Computed values

monoclinic ZrS3 (P21/m), +1% biaxial strain parallel to (001) | LDA | E(ε) − E(0) 1.931 meV/atom | average in-plane stress (σxx + σyy)/2 (tensile > 0) 1.540 GPa
trigonal HfZr2N3 (P-3m1), under biaxial strain of -3% in the (0001) plane, other dimensions fixed | PBEsol | density of states within about 0.2 eV of the Fermi energy 0.278 states/eV per atom | E(ε) − E(0) 45.21 meV/atom | average in-plane stress (σxx + σyy)/2 (tensile > 0) -21.94 GPa
trigonal Sn3S2Se4 (P3m1), [1-100] axis strained uniaxially by -0.75% | PBE+D3 | calculated minimum direct energy gap 1.002 eV
2H-WSSe (P63mc), +4.5% shear strain between [1-100] and [11-20] | GW (G0W0 from PBE) | calculated band gap 1.18 eV [measured: WSSe (P3m1): optical gap = 1.9 eV (film, 1 layer, 0 K, photoluminescence)]
alpha-Ga2O3 (R-3c), -1.5% biaxial strain parallel to (11-20) | HSE06@PBE | calculated band gap 4.14 eV [measured: unstrained Ga2O3 (α, corundum, R-3c): band gap = 5.1 eV]
trigonal In3GaS4 (P3m1), constrained to the In3GaSe4 lattice | HSE06@PBE | calculated band gap 0.99 eV
monoclinic YSc3Al2N6 (C2), -1% biaxial strain parallel to (001) | r²SCAN | calculated band gap 0.91 eV
MnSn2 (I4/mcm), +0.5% uniaxial strain along [100] | PBE | c 5.396 Å | density 8.176 g/cc | average nearest-neighbour interatomic distance 2.779 Å | shortest Sn–X distance (X in the first shell) 2.819 Å | maximum distance from Sn to its first-shell neighbors 3.513 Å | mean lateral strain ε_lat -0.066 % [measured: unstrained MnSn2 (CuAl2 type, I4/mcm): a = 6.66, c = 5.44 Å (X-ray diffraction)]
rhombohedral Si3GeO8 (R-3) | rigid-ion Morse (force field) | average volume per atom 8.2 Å^3/atom
orthorhombic Sr2SnZrO6 (Amm2) | mBJ | calculated band gap 3.49 eV
tetragonal Cd2TeSe (P-4m2), -1.2% biaxial strain parallel to (110) | mBJ | hole effective mass (harmonic mean over directions) 0.359 mₑ
trigonal CuAlTe2 (P3m1), +1% biaxial strain parallel to (0001) | PET-MAD-S 1.6+D3(BJ) (machine-learned potential) | E(ε) − E(0) 1.938 meV/atom | average in-plane stress (σxx + σyy)/2 (tensile > 0) 1.122 GPa
tetragonal Ba2TiSnO6 (P4/mmm), -2.4% biaxial strain parallel to (100) | r²SCAN | E(ε) − E(0) 17.58 meV/atom | average in-plane stress (σxx + σyy)/2 (tensile > 0) -9.173 GPa
B2Te5 (I4/m) | SCAN | electron band mass 0.39 mₑ
tetragonal PbSrTi2O6 (P4/mmm), constrained to the PbCaTi2O6 lattice | PBE (remark: doubtful) | electron band mass 0.63 mₑ
PbGeO2, two-dimensional structure | HSE06 | calculated minimum direct energy gap 3.698 eV